Crystal & Symmetry & System & experiment & Theory & Remark & Result \\
\hline
CoNi3Ge2Si2 & Pm & -3% uniaxial strain along [010] & - & GGA-PBE & - & density of states within about 0.2 eV of the Fermi level 0.296 states/eV per atom \\
YSc2N3 & Cmcm & -1.5% uniaxial strain along [010] & - & GGA-PBE & without LO-TO splitting & highest zone-center phonon frequency 601 cm⁻¹ \\
AgBiO$_2$ & P4mm & under 4.5 GPa & - & HSE & - & calculated smallest direct gap 1.444 eV \\
NbWCN & Pmm2 & - & - & PET-OMat-S (machine-learned potential) & - & volume 10.9 Å³ per atom \\
SnSi$_4$C$_5$ & Imm2 & -1% (001) biaxial strain & - & GFN1-xTB (tight binding) & - & energy relative to the unstrained cell 2.437 meV/atom; mean in-plane stress, positive in tension -3.400 GPa \\
LaGa$_2$ & P6/mmm & fixed SrGa$_2$ cell & - & TPSS & - & density of states within about 0.2 eV of the Fermi level 0.566 states/eV per atom; mean Fermi velocity 4.929 10⁵ m/s \\
anti-NiAs-type NbN & - & under 5 GPa & NbN (NaCl type, Fm-3m) at ambient pressure: density 8.4 g/cm³; NbN (hexagonal, P63/mmc) at ambient pressure: a = 2.968, c = 5.548 Å & GGA-PBE & - & lattice constant a 2.967 Å; lattice constant c 5.536 Å; density 8.410 g/cm³; mean distance to the nearest neighbour 2.202 Å; shortest distance from N to its first shell of neighbours 2.202 Å; longest distance from N to its first shell of neighbours 2.202 Å \\
TiVGe2Si2 & F222 & - & - & PET-OMAD-S (machine-learned potential) & - & shear modulus (Hill average) 107.7 GPa; Young's modulus (Hill average) 258.1 GPa; Poisson's ratio (Hill average) 0.198; longitudinal speed of sound in a polycrystal 6.933 km/s; transverse speed of sound in a polycrystal 4.255 km/s; elastic Debye temperature 580.6 K \\
ReSTe & R3m & under 3 GPa & - & GGA-PBEsol & - & density of states within about 0.2 eV of the Fermi level 0.696 states/eV per atom; mean Fermi velocity 3.503 10⁵ m/s \\
Pb$_5$CdTe$_6$ & C2/m & +1.5% axial strain in the [010] direction & - & GGA-PBE & - & energy relative to the unstrained cell 1.027 meV/atom; uniaxial stress, positive in tension 0.640 GPa \\
NbMnCoAl & F-43m & -1% biaxial strain in the (001) plane & - & MACE-MPA-0 (machine-learned potential) & - & lowest optical phonon at the zone centre (negative if imaginary) 213.8 cm⁻¹ \\
CuPt-ordered InGaSb2 & R3m & - & - & GGA-PBE & - & volume 33.3 Å³ per atom \\
Pd$_4$Ni$_4$Ge$_3$Si$_5$ & Pm & - & - & GGA-PBEsol & - & formation energy -0.52 eV per atom \\
Ni3Sn4 & C2/m & -1.5% uniaxial strain along [001] & unstrained Ni3Sn4 (C2/m): volume 17.86 Å³/atom (diffraction) & MACE-MPA-0 (machine-learned potential) & - & volume 18.2 Å³ per atom \\
Sn$_2$Ge$_2$P$_2$IBr & - & sheet & - & HSE & - & calculated smallest direct gap 1.502 eV \\
α-PbO2-type SnO2 & Pbcn & -0.75% uniaxial strain along [100] & unstrained SnO2 (rutile, P42/mnm): highest zone-centre phonon 782 cm⁻¹ (single crystal, B2g, Raman active) & r²SCAN & without LO-TO splitting & highest zone-center phonon frequency 746 cm⁻¹ \\
CrMoO$_6$ & P4/mmm & under 5 GPa & - & GGA-PBEsol & - & volume 12.3 Å³ per atom \\
GaAl$_7$N$_8$ & P4/mmm & - & - & GGA-PBEsol & - & density 4.565 g/cm³; mean distance to the nearest neighbour 2.018 Å; lattice constant a 2.877 Å; lattice constant c 16.29 Å; mean distance from the Ga site to its 6 nearest neighbours 2.058 Å \\
SnGeS$_2$ & Pmn2$_1$ & fixed SnGeSe$_2$ cell & - & rev-vdW-DF2 & - & hole mass (harmonic mean over directions) 0.441 m_e \\
AuCrS2 & P-3m1 & - & - & r²SCAN & - & calculated band gap 0.00 eV \\
BaCoCO$_2$ & P4/mmm & - & - & GGA-PBE & - & formation energy -0.55 eV per atom \\
TaNb$_3$C$_4$ & P$\bar{6}$m2 & - & - & GGA-PBE & - & formation energy -0.49 eV per atom \\
Pt$_2$GeSi & P4/mmm & under 8 GPa & - & revTPSS & - & density of states within about 0.2 eV of the Fermi level 0.412 states/eV per atom; mean Fermi velocity 7.414 10⁵ m/s \\
WMo & Cmmm & - & - & revPBE & - & density of states within about 0.2 eV of the Fermi level 0.532 states/eV per atom; shear modulus (Hill average) 131.0 GPa; Young's modulus (Hill average) 340.4 GPa; energy relative to the CsCl type structure 7.65 meV/atom \\
In & Fm-3m & - & - & LDA & - & density of states within about 0.2 eV of the Fermi level 0.411 states/eV per atom; mean Fermi velocity 15.34 10⁵ m/s; elastic constant C11 46.96 GPa; elastic constant C12 49.44 GPa; elastic constant C44 9.90 GPa \\
Hf$_3$Zr$_2$TiN$_6$ & C2/m & +2.4% axial strain in the [001] direction & - & r²SCAN & - & volume 11.6 Å³ per atom \\
Cu$_2$InGaO$_4$ & P2/m & fixed Cu$_2$InAlO$_4$ cell & - & GGA-PBEsol & - & lowest optical phonon at the zone centre (negative if imaginary) 41.87 cm⁻¹ \\
AuAl & Pm$\bar{3}$m & - & AuAl (phase not stated): band gap 0 eV (metallic, no gap) & r2SCAN+D3(BJ) & - & calculated band gap 0.00 eV \\
WSTe & P$\bar{3}$m1 & -2.25% (0001) biaxial strain & - & GW (G0W0 from PBE) & - & calculated band gap 0.80 eV \\
Sn$_2$TiS$_3$Se$_3$ & - & sheet & - & HSE & doubtful & electron affinity 5.62 eV \\
Na$_2$PbO$_2$ & P2$_1$2$_1$2$_1$ & - & - & GGA-PBEsol & - & bulk modulus 29 GPa \\
ZnSc2GeO6 & I4/m & - & - & GGA-PBEsol & - & formation energy -2.34 eV per atom \\